Calculated properties

PET-OMat-S (machine-learned potential) predicts that a neutral C monovacancy (V(C)) (next to 6 Ta) in NbTa₂C₃ [P3̄m1] (24-atom supercell, referenced to the pure elements) has a formation energy of 0.3 eV. Experimentally, TiO2 (rutile, P42/mnm) has a mean surface energy of 2.2 J/m² (surface enthalpy). revPBE gives a (010)-oriented surface of TiO₂-II [Pbcn] (11.0 Å thick film) (remark: doubtful: it includes the strain energy of another functional's geometry) a specific surface energy of 0.6 J m-2. optB88-vdW gives an Ag-on-Pt substitution (Ag(Pt)) (next to 4 Bi, 3 Lu and 1 Sc) in Bi₂Pt₂ScLu [R3m] (on 1 of 8 sublattice sites) (remark: doubtful: it includes the strain energy of another functional's geometry) an energy of substitution of 2.2 eV. vdW-DF-cx gives an atomically thin sheet of BiSbTe₃ [R3m] (1 ML) a calculated bandgap energy of 0.8 eV. PBEsol gives a neutral N-on-As antisite (N(As)) (next to 4 In) in GaIn₂NAs₂ [P3m1] (24-atom supercell, referenced to the pure elements) a formation energy of 0.2 eV. PBEsol predicts that Sn₄As₃ [R3̄m] (remark: doubtful) has a mean density of states in a window of roughly ±0.2 eV centred on EF of 0.362 states/eV per atom. LDA predicts that Mn₂OS [R3̄m] (remark: not the ground state) has a mean density of states in a window of roughly ±0.4 eV centred on EF of 0.540 states/eV per atom, a spin polarization around the Fermi energy of 5.61 % and a largest atomic spin magnetic moment of 4.127 Bohr magnetons. RPBE gives W₃MoO₁₂ [Im3̄m] (remark: doubtful: it includes the strain energy of another functional's geometry) an enthalpy of mixing ΔH_mix from the Pm3̄m end members WO₃ and MoO₃ of 1.010 meV/atom. r2SCAN gives a (110)-oriented surface of Rh₂LiAs [Fm3̄m] (10.3 Å thick film) a specific surface energy of 1.0 J m-2. PBE predicts that a (112̄0)-oriented surface of Zn₂HgCdS₄ [P3m1] (4.0 Å thick film) has a specific surface energy of 0.2 J m-2. PBE predicts that a neutral Ga monovacancy (V(Ga)) in GaSb [P3m1] (36-atom supercell) (remark: doubtful) has a total spin magnetic moment of the cell of 0.009 Bohr magnetons and a largest atomic spin magnetic moment of 0.001 Bohr magnetons. r2SCAN+rVV10 gives a (112̄0)-oriented surface of WSiC₂ [P3m1] (7.7 Å thick film) a calculated bandgap energy of 0.2 eV. LDA predicts that Ti₃ZrO₈ [Pm] has an average bond length from Ti to its 5 closest atoms of 1.885 Å. Measurements on NbOI2 (C2) find an optical gap of 1.74 eV (nanostructure, 100 nm, optical absorption). r2SCAN0 gives NbOI2 [P1] a calculated largest Eg near the Fermi energy of 2.761 eV and a calculated highest occupied to lowest unoccupied eigenvalue gap of 2.761 eV. Experimentally, TiSi2 (Fddd) has a work function of 3.95 eV. r2SCAN gives a (001)-oriented surface of C49 TiSi₂ [Cmcm] (3.5 Å thick film) a workfunction of 4.4 eV. PBEsol predicts that the (010) surface of ScCoSi [Pnma] (7.9 Å film) has a mean density of states in a window of roughly ±0.2 eV centred on EF of 0.898 states/eV per atom. LAK gives a (112̄0)-oriented surface of TlScSe₂ [R3̄m] (3.9 Å thick film) (remark: doubtful: it includes the strain energy of another functional's geometry) a specific surface energy of 0.3 J m-2. PBE gives a (112̄0)-oriented surface of GaInPSb [R3m] (6.4 Å thick film) a specific surface energy of 0.3 J m-2. BLYP gives a (010)-oriented surface of wolframite TaInO₄ (11.6 Å thick film) a calculated bandgap energy of 3.1 eV. PBEsol gives the (11-20) surface of InAlPAs [P3m1] (4.1 Å film) an ionization potential (IP) of 5.6 eV. PBE gives a (101)-oriented surface of NiCoSi₄ [P4/mmm] (12.4 Å thick film) a specific surface energy of 1.3 J m-2. r2SCAN predicts that Ru₃OsB₈ [Amm2] has a mean density of states in a window of roughly ±0.4 eV centred on EF of 0.204 states/eV per atom. revTPSS predicts that Sb substituting for Te (next to 3 Ta) in TaWTe4 [P-6m2] (6.25% Sb) (remark: doubtful: the average over energy may be far from the value at the Fermi level itself, and can even change the other way) has a mean density of states in a window of roughly ±0.4 eV centred on EF of 0.468 states/eV per atom. rev-vdW-DF2 gives the (100) surface of FeAs2 [Pnnm] (13.1 Å film) (remark: doubtful) a workfunction of 4.9 eV. PBE+D3(BJ) predicts that a sheet of NbSTe [R3m] (2 layers) has an avg. NN distance rNN of 2.573 Å, a thickness d from the bottommost to the topmost atom of 9.759 Å and a mean interlayer distance of 6.374 Å. PBEsol gives a P-on-Se substitution (P(Se)) in Mo₃KSe₃ [P6₃/m] (on 1 of 12 sublattice sites) (remark: doubtful) an energy of substitution of 0.5 eV. PBE predicts that a neutral Ga monovacancy (V(Ga)) in GaScN₂ [R3̄m] (in-plane biaxial strain of +1%, (0001) orientation (pseudocubic {111}), 28-atom simulation cell) has an average outward displacement of the defect's nearest neighbors of 0.156 Å and a largest atomic shift in the host crystal of 0.163 Å. Experiment gives HfN (Fm-3m) a work function of 3.7 eV. PBEsol gives a (001)-oriented surface of delta-HfN (9.0 Å thick film) a workfunction of 2.2 eV. HSEsol gives a neutral Ge-on-Sn antisite (Ge(Sn)) in SnSiGe₂ [P4̄m2] (32-atom supercell) a calculated largest Eg near the Fermi energy of 0.566 eV and a calculated highest occupied to lowest unoccupied eigenvalue gap of 0.566 eV. r2SCAN gives a (112̄0)-oriented surface of CdLi₄P₂ [R3̄m] (10.9 Å thick film) an ionization potential (IP) of 4.4 eV. PBEsol gives a (112̄0)-oriented surface of ZnPbSSe [P3m1] (5.9 Å thick film) (remark: doubtful: it includes the strain energy of another functional's geometry) a specific surface energy of 0.4 J m-2. optB88-vdW predicts that CdZn₃O₄ [Pm3̄m] (remark: doubtful) has a mean density of states in a window of roughly ±0.4 eV centred on EF of 0.026 states/eV per atom.